DFT results

| Crystal | Symmetry | System | measured | Theory | Remark | Result |
|---|---|---|---|---|---|---|
| α-LiFeO2-type lithium indium oxide | - | In-site Ti, 25% Ti | undoped LiInO2 (tetragonal, I41/amd): band gap 4.0 eV (powder, UV-vis diffuse reflectance) | DFT (r2SCAN) | doubtful: the moment doesn't fit the electron count, so bands are partly filled on this k-mesh | calculated largest energy gap near the Fermi level 3.047 eV; calculated gap between the highest occupied and lowest unoccupied levels 0.000 eV |
| InAlO₃ (indium aluminum oxide) | C2/m, #12 | neutral O vacancy defect (site 1 of 3), 30-atom cell, from the pure elements | - | MACE-MPA-0 (machine-learned potential) | - | E_form 5.3 eV |